Calculated properties

MACE-MPA-0 (machine-learned potential) run on Mo₂NbTi (space group No. 10) finished: modulus of rigidity (Hill average) = 62.77 GPa, Young's modulus (Voigt–Reuss–Hill average) = 171.4 GPa, ν_VRH = 0.365, polycrystalline P-wave velocity = 5.929 km s⁻¹, transverse wave speed c_T in a polycrystalline solid = 2.734 km s⁻¹, θ_D from the mean sound velocity = 360.6 K
PBEsol run on zinc blende SZn, at 7.5 GPa finished: modulus of rigidity (Hill average) = 32.65 GPa, Young's modulus (Voigt–Reuss–Hill average) = 89.17 GPa, C11 = 135.6 GPa, C12 = 98.00 GPa, C44 = 47.28 GPa; vs observed: SZn (cubic SZn structure, F-43m) at ambient pressure: C44 = 46.2 GPa; SZn (cubic, F-43m) at ambient pressure: C11 = 104.6 GPa (293 K); SZn (sphalerite, F-43m) at ambient pressure: shear modulus = 31.5 GPa (298 K, isotropic average), C12 = 65 GPa (single crystal, 298 K); SZn (zincblende, F-43m) at ambient pressure: Young's modulus = 75 GPa
LDA run on CdO (space group Fm-3m) finished: modulus of rigidity (Hill average) = 51.28 GPa, Young's modulus (Voigt–Reuss–Hill average) = 139.2 GPa, C11 = 240.5 GPa, C12 = 124.3 GPa, C44 = 47.18 GPa, ν_VRH = 0.358
PET-OMAD-S (machine-learned potential) run on wurtzite InSb (space group No. 186), started as wurtzite finished: modulus of rigidity (Hill average) = 19.20 GPa, Young's modulus (Voigt–Reuss–Hill average) = 50.46 GPa, ΔE relative to the ZB phase = 4.25 meV per atom, ν_VRH = 0.314, Vickers hardness H_V from an empirical formula = 2.899 GPa, polycrystalline P-wave velocity = 3.533 km s⁻¹; vs observed: InSb (F-43m): shear modulus = 23 GPa (isotropic average), Poisson's ratio = 0.298 (isotropic average of measured elastic constants), longitudinal speed of sound = 3.66 km/s (298 K); InSb (sphalerite, F-43m): Vickers hardness = 220 kgf/mm² (square pyramid, H50); InSb (zincblende, F-43m): Young's modulus = 61.9 GPa (isotropic polycrystal average)
PBEsol run on fcc Sr finished: modulus of rigidity (Hill average) = 6.59 GPa, Young's modulus (Voigt–Reuss–Hill average) = 16.82 GPa, C11 = 15.79 GPa, C12 = 10.87 GPa, C44 = 12.43 GPa, highest Γ-point phonon frequency of the simulation cell = 108.8 cm^-1; vs observed: shear modulus = 6.03 GPa (α (A1), 298 K), Young's modulus = 16 GPa (fcc), C11 = 17 GPa (from measured phonon spectra), C12 = 9.9 GPa (single crystal, 298 K), C44 = 9.9 GPa (from measured phonon spectra)
PET-OMAD-S (machine-learned potential) run on AsB₃Sb₂ (space group No. 44) finished: modulus of rigidity (Hill average) = 76.09 GPa, Young's modulus (Voigt–Reuss–Hill average) = 184.8 GPa, highest Γ-point phonon frequency of the simulation cell = 651.9 cm^-1, mixing enthalpy with respect to F4̄3m BAs and F4̄3m BSb = 31.55 meV per atom, ν_VRH = 0.215, polycrystalline P-wave velocity = 5.933 km s⁻¹
PET-OMAD-S (machine-learned potential) run on ordered MgAgSb₀.₂₅As₀.₇₅ (space group No. 215) finished: modulus of rigidity (Hill average) = 7.27 GPa, Young's modulus (Voigt–Reuss–Hill average) = 21.06 GPa, highest Γ-point phonon frequency of the simulation cell = 225.9 cm^-1, ν_VRH = 0.449, polycrystalline P-wave velocity = 3.663 km s⁻¹, transverse wave speed c_T in a polycrystalline solid = 1.111 km s⁻¹
PET-OMAD-S (machine-learned potential) run on ordered Zn₀.₅Cd₀.₅Se₀.₅Te₀.₅ (space group No. 25) finished: modulus of rigidity (Hill average) = 18.33 GPa, Young's modulus (Voigt–Reuss–Hill average) = 48.96 GPa, ν_VRH = 0.335, polycrystalline P-wave velocity = 3.601 km s⁻¹, transverse wave speed c_T in a polycrystalline solid = 1.794 km s⁻¹, θ_D from the mean sound velocity = 197.3 K